## Bi2ScO4Br in P4/mmm, No. 123
r2SCAN with spin-orbit coupling results
r²SCAN band gap including spin–orbit coupling: 1.83 eV

## Rb3HfAsS2 in Cm, No. 8
r2SCAN with spin-orbit coupling results
r²SCAN band gap including spin–orbit coupling: 1.18 eV

## beta-Cu2HgI4 in I-42m, No. 121
r2SCAN with spin-orbit coupling results
r²SCAN band gap including spin–orbit coupling: 0.75 eV
experiment: Cu2HgI4 (I-42m): band gap = 1.96 eV (film, optical measurement)

## rhombohedral ZnIn2S4 in R3m, No. 160
r2SCAN with spin-orbit coupling results
r²SCAN band gap including spin–orbit coupling: 0.57 eV
experiment: band gap = 2.99 eV (single crystal, 91 K, optical absorption)